First-principles data

| crystal | symmetry | case | experiment | method | remark | result |
|---|---|---|---|---|---|---|
| perovskite CaTiO₃ with 5 Ti replaced by Zr in a supercell of 8 formula units | - | P1, one SQS, σ_ij = 0, pseudocubic frame with a ≤ b ≤ c | - | DFT (LDA) | not checked against measurements | cell parameter a 3.885 angstrom; unit-cell dimension b 3.887 angstrom; c lattice parameter 3.899 angstrom; V/f.u. 58.83 Å³; mean octahedron–anion–octahedron bond angle 146.8 deg; maximum lattice angle deviation from 90° 2.0 deg |
| Lu-doped rocksalt GaN with 8.33% of the cation sites substituted | - | zero external stress, random alloy modelled by one Ga₄₄Lu₄N₄₈ SQS | - | r²SCAN+rVV10 | not checked against measurements | unit-cell parameter a 4.265 angstrom |
| rutile TiO2 | - | (100) film strained 25% of the way to the lattice of MoO2, space group Pnnm, the ideal rutile cell's axes | - | r²SCAN+rVV10 | not checked against measurements | cell parameter a 4.574 angstrom; unit-cell dimension b 4.650 angstrom; c lattice parameter 2.908 angstrom; V/f.u. 30.92 Å³ |
| zinc blende AlN with Mg on 25% of the cation sites and Mo on 8.33% of the cation sites | - | stress-free, one quasi-random Al32Mg12Mo4N48 cell | - | r²SCAN+rVV10 | not checked against measurements | unit-cell parameter a 4.478 angstrom |
| polar orthorhombic (Pca21) HfO2 with Er on 6.25% of the cation sites and compensating vacancies on 1.56% of the O sites | - | (111) film at 0% biaxial strain, one quasi-random Hf30Er2O63 cell | - | DFT (PBEsol) | not checked against measurements | unit-cell parameter a 5.235 angstrom; cell length b 5.033 angstrom; c-axis lattice constant 5.076 angstrom |
| zinc-blende-type Al₀.₆₇Sc₀.₃₃N alloyed with B at a cation fraction of 2.08% | - | zero external stress, random alloy modelled by one Al₃₁Sc₁₆BN₄₈ SQS | - | DFT (LDA) | not checked against measurements | unit-cell parameter a 4.480 angstrom |
| rocksalt MgO/BeO (001) superlattice | - | 2 and 1 cation planes in turn, stress-free, space group Cc, pseudocubic axes a ≤ b | - | r²SCAN+rVV10 | not checked against measurements; the rock-salt cell is probably only metastable; functionals give different forms of the rock-salt cell; functionals give different space groups | cell parameter a 4.147 angstrom; unit-cell dimension b 4.204 angstrom; c lattice parameter 4.131 angstrom; V/f.u. 18.00 Å³; maximum lattice angle deviation from 90° 0.9 deg |
| PdBaGe₃ | I4mm | - | a = 4.551 Å (single crystal, single-crystal X-ray diffraction) | DFT (r2SCAN) | - | a-axis lattice constant 4.579 angstrom; c lattice constant 10.396 angstrom |